First-principles data

crystal	space group	system	functional	mean atomic volume [A^3/atom]	measured
C<sub>14</sub>H<sub>12</sub>O<sub>8</sub>S<sub>4</sub>	P-1	(001) biaxial strain, ε = -1%	r²SCAN+D3(BJ)	10.9	unstrained C14H12O8S4 (P-1): volume 11.43 Å³/atom (100 K, diffraction)
La<sub>2</sub>O<sub>7</sub>Pt<sub>2</sub>	Fd-3m	-	HSE06	13.1	-
Ba2HfGeO6	P4/mmm	-2% uniaxial strain along [100]	PBEsol	13.0	-
C<sub>6</sub>Si<sub>3</sub>Ti<sub>2</sub>V	P3m1	at 8 GPa	PET-OMat-S (machine-learned potential)	11.2	-